First-principles data

Compound  Symmetry  Case  Functional  Remark  Result  measured
γ-magnesium orthogermanate  -  +1% biaxial strain in the (001) plane  r2SCAN  without LO-TO splitting  ω$_{max}$(Γ) 760 cm^-1  unstrained Mg2GeO4 (Fd-3m): highest zone-centre phonon = 777 cm⁻¹ (powder, Raman)
Pt$_5$ZnAl$_2$  No. 65  -  r2SCAN  -  resistivity ρ at 300 K 21 μΩ-cm  -